DFT results

compound & space group & system & experiment & functional & remark & average volume per atom [A^3/atom] \\
\hline
BaCa2Zn2Cd2 & R-3m & - & - & GGA-PBEsol & - & 29 \\
In3Ga3P4As2 & C222 & 1 + 1 superlattice & - & GGA-PBEsol & - & 24 \\
Au2In2Bi & P-3m1 & - & - & GGA-PBEsol & - & 24 \\
SrCdSb2 & P4/nmm & - & - & r²SCAN & - & 30 \\
KAgBr2 & Pmmn & 2 + 2 superlattice & - & DFT-LDA & - & 27 \\
BaSrCa2Ag2 & Amm2 & 1 + 1 superlattice & - & MACE-MPA-0 (machine-learned potential) & - & 36 \\
TiWCoCu & Pm & - & - & EAM (force field) & doubtful: it relaxed to a cell whose proportions differ from the given one's by over 8% & 14 \\
V2Ni3Pd3 & Pmmn & 2 + 2 superlattice & - & r²SCAN & - & 13 \\
Y2Cr2In & Cmmm & - & - & HSE & - & 22 \\
Ni2TeSe3S3 & P-31m & 2 + 2 superlattice & - & GGA-PBEsol & - & 18 \\
CdAs2 & I4122 & - & - & optB88-vdW & - & 26 \\
A15 V3Al & - & - & - & r²SCAN & - & 14 \\
Ir2SnGe & P-6m2 & 1 + 1 superlattice & - & r²SCAN & - & 18 \\
cubic antiperovskite Ca3SiO & - & - & Ca3SiO (Pnma): volume = 20.98 Å³/atom (diffraction) & r2SCAN+D3(BJ)-ATM & - & 20 \\
Hf2ZrTiC2Si2 & P1 & 2 + 2 superlattice & - & GGA-PBEsol & - & 15 \\
TaRh & Pmma & - & - & AM05 & - & 15 \\
LaNiSiN & P4/nmm & - & - & r2SCAN+rVV10 & - & 15 \\
Co3Pt & I4/mmm & - & - & r²SCAN & - & 12 \\
EuZnSi & P63/mmc & - & volume = 23.02 Å³/atom (diffraction) & MACE-MPA-0 (machine-learned potential) & - & 22 \\
Cu3Ag3Sn2 & P21/m & 2 + 2 superlattice & - & PET-OMat-S (machine-learned potential) & - & 17 \\
La4Au3Ga & Pmm2 & - & - & PET-OMat-S (machine-learned potential) & - & 28 \\
LiCu2Pd2In & Imm2 & 1 + 1 superlattice & - & r²SCAN & - & 15 \\
Ti4CrWAl4 & P4/m & - & - & r²SCAN & - & 16 \\
CdHgMg4S2Te3Se & Cm & 2 + 2 superlattice & - & HSE & - & 29 \\